Computed values

[r2SCAN+rVV10 with HSE06 band edges] orthorhombic CsS (101)/cubic BaSnO3 (110) heterojunction: band offset VBM(CsS) − VBM(BaSnO3) = 1.39 eV, band offset CBM(CsS) − CBM(BaSnO3) = 1.51 eV
[r2SCAN] TiFe in Pm-3m: volume = 12.7 Å³/atom [measured: volume 13.18 Å³/atom (diffraction)]